crystal, space group, case, theory, remark, result, experiment
intermetallic NiCu4, C2/m, -, WC, -, volume 11.0 A^3/atom, -
YZnPO, R-3m, -, PET-OMAD-S (machine-learned potential), -, volume 16.0 A^3/atom, -
CrVO4, P-421m, +2.4% biaxial strain in the (100) plane, GGA-PBE, -, calculated bandgap 0.00 eV, "unstrained CrVO4 (orthorhombic CrVO4-type (phase III), Cmcm): band gap 2.62 eV (powder, 300 K, optical absorption)"
TaSnS2Te2, Imm2, -, GGA-PBEsol, -, D_calc 6.089 g cm⁻³; mean nearest-neighbor separation 2.583 Å; length of lattice vector a 7.085 Å; lattice parameter b 8.238 Å; cell length c 11.57 Å; average Ta-site bond length (3 nearest neighbors) 2.405 Å, -
lutetium tantalum oxide LuTaO4, I4_1md, -, GGA-PBE, -, reciprocal of the direction-averaged inverse hole effective mass 2.831 m_e, -
sodium lithium niobium oxide NaLiNb2O6, R3, -, MACE-MPA-0 (machine-learned potential), -, volume 12.0 A^3/atom, -
cubic LaAlO3, -, "-3% uniaxial strain along [001], other dimensions held", PET-OMat-S (machine-learned potential), -, E_strain 11.10 meV/atom; uniaxial stress (tension positive) -11.17 GPa, -
ScInSi2O7, C2, -, SevenNet-l3i5 (machine-learned potential), -, volume 12.1 A^3/atom, -
WMoSSe3, P3m1, "+1.6% uniaxial strain along [11-20], other dimensions held", PBE+D3(BJ), -, E_strain 2.859 meV/atom; uniaxial stress (tension positive) 3.068 GPa, -
Mg4S2SeTe, P3m1, -, PET-OMat-S (machine-learned potential), -, volume 26.6 A^3/atom, -
intermetallic LuVIn, Fmm2, -0.75% biaxial strain in the (010) plane, GGA-PBEsol, -, maximum first-shell Lu–neighbour separation r_max 3.565 Å; out-of-plane strain normal to (010) 0.442 %, -
magnesium iodide MgI2, -, "freestanding sheet, -0.8% uniaxial strain in its plane, at right angles to a shortest lattice vector", GGA-PBEsol, -, E_strain 0.307 meV/atom; uniaxial membrane stress (negative in compression) -0.235 N/m, -
chalcopyrite CuGaS2, I-42d, -, PET-MAD-S 1.6 (machine-learned potential), -, volume 18.6 A^3/atom, volume 18.75 Å³/atom (diffraction)
ordered Sn0.25Ge0.75Se, Pm, -, rev-vdW-DF2, -, CBM effective mass 0.23 m_e, -
cadmium copper oxide CdCu2O3, P3m1, +0.8% biaxial strain in the (0001) plane, GGA-PBEsol, -, density of states within about 0.4 eV of the Fermi energy 0.781 states/eV per atom; DOS spin polarization near E_F -9.79 %; highest spin moment of any atom 0.223 Bohr magnetons; E_strain 0.694 meV/atom; mean in-plane stress σ_∥ (positive = tensile) 1.323 GPa, -
OsIrGe, P4/nmm, -, GGA-PBE, -, volume 15.7 A^3/atom, -
HfSSe, -, "freestanding sheet, +0.75% biaxial strain in its plane", HSEsol, -, calculated bandgap 1.42 eV, -
NbSiC2, R3m, -, PET-OMAD-S (machine-learned potential), -, G_VRH 77.50 GPa; aggregate Young's modulus Y (VRH) 205.5 GPa; elastic stiffness c11 330.4 GPa; elastic stiffness c12 103.3 GPa; elastic stiffness c13 133.6 GPa; elastic stiffness c33 373.5 GPa, -
GeTaCSn, P3m1, -, GGA-PBE, doubtful, density of states within about 0.4 eV of the Fermi energy 0.485 states/eV per atom, -
intermetallic RhPtCo3Al10, Pm, +2.25% biaxial strain in the (001) plane, GGA-PBEsol, -, length of lattice vector a 5.094 Å; lattice parameter b 4.248 Å; cell length c 11.37 Å; D_calc 5.143 g cm⁻³; mean nearest-neighbor separation 2.447 Å; smallest first-neighbour distance of cobalt 2.362 Å, -
NbSSe, R3m, -, GGA-PBE, -, density of states within about 0.2 eV of the Fermi energy 0.886 states/eV per atom; average Fermi velocity 2.315 10⁵ m/s, -
Ni3PdGeSi3, Pm, -, GGA-PBE, -, volume 13.4 A^3/atom, -
Na2Li2TeSe3, P3m1, at 1.5 GPa, GGA-PBE, -, length of lattice vector a 4.472 Å; cell length c 10.69 Å; D_calc 3.806 g cm⁻³; mean nearest-neighbor separation 2.718 Å; smallest first-neighbour distance of sodium 2.849 Å; maximum first-shell Na–neighbour separation r_max 2.988 Å, -
α-FeSO4, Cmcm, no spin, PBE+U, doubtful: it includes the strain energy of another functional's geometry, energy relative to the ferromagnetically initialized state 2326 meV per Fe atom, -